First-principles data

Calculations on B2NSb in P3m1 with PET-OMAD-S (machine-learned potential) yield a cell volume per atom of 12 Å³/atom.
Calculations on spinel ZnSc$_{2}$O$_{4}$ with PBE yield a highest zone-center phonon frequency of the computed cell of 601.6 cm⁻¹, a ν$_{H}$ of 0.284, a longitudinal sound speed in the polycrystalline material of 7.610 km/s, a transverse wave speed c$_{T}$ in a polycrystalline solid of 4.180 km/s and a Debye temperature from elastic wave velocities of 603.1 K.
Calculations on Ti$_{2}$GaSi in Pmc2$_{1}$, #26 with PBE yield a ΔE$_{f}$ of -0.6 eV atom⁻¹.
Calculations on infinite-layer CaCuO$_{2}$ with PBEsol yield an a of 3.824 Å and a c of 3.153 Å. In the lab, it shows a = 3.85, c = 3.16 Å (tetragonal).
Calculations on rocksalt tin(II) telluride(001) surface (19.2 Å thick) with HSEsol (remark: doubtful: the step to a band edge, which was taken from another method's bands, may not hold here) yield a calculated band gap of 0.8 eV. In experiments on bulk SnTe (Fm-3m), the band gap is 0.2 eV.
With PET-OMat-S+D3(BJ) (machine-learned potential), we obtain for a Hg-on-Ga substitution (Hg$_\text{Ga}$) (next to 1 Ga and 3 Se) in In$_{2}$Ga$_{2}$SSe$_{3}$ in P3m1, #156 (1 of 8 replaced) a substitutional energy of 1.2 eV.
With PBEsol, we obtain for the (11-20) surface of GaAlN2 in R3m (9.4 Å film) a ⟨d$_{NN}$⟩ of 1.863 Å, a slab thickness between the outermost nuclei of 7.984 Å and a minimum interatomic distance of 1.793 Å.
Calculations on KNaH$_{2}$(110) surface in P4/mmm, #123 (15.4 Å thick) with PBEsol yield a calculated smallest direct gap of 2.773 eV.
Calculations on a neutral Te antisite on the S site (site 1 of 2) in a sheet of In4TeSeS2 (32 atoms per supercell) with PBE+D3(BJ) (remark: doubtful) yield an E$_{vac}$ − E$_{CBM}$ of 4.2 eV.
Calculations on Cd$_{3}$MgZn$_{2}$S$_{4}$Se$_{2}$ in P3m1, #156 with PBE yield a directionally averaged hole effective mass (harmonic mean) of 0.388 mₑ and an energy relative to the composition-weighted average of Cd$_{3}$Zn$_{3}$S$_{4}$Se$_{2}$ and Cd$_{3}$Mg$_{3}$S$_{4}$Se$_{2}$ in their P3m1 forms of 12.96 meV per atom.
Calculations on a Mn-on-Cd substitution (Mn$_\text{Cd}$) (next to 3 S and 1 Se) in Cd$_{2}$HgS$_{2}$Se in P3m1, #156 (1 of 8 replaced) with HSE06 yield a calculated largest E$_{g}$ near the Fermi energy of 0.950 eV, a calculated E$_{gap}$ (HOMO-LUMO) of 0.950 eV, a net spin magnetization integrated over the cell of 5 Bohr magnetons and a largest atomic spin magnetic moment of 4.468 Bohr magnetons.
Calculations on Sr$_{3}$ZrHfTiO$_{9}$ in Amm2, #38 with MACE-MPA-0 (machine-learned potential) yield a cell volume per atom of 14 Å³/atom.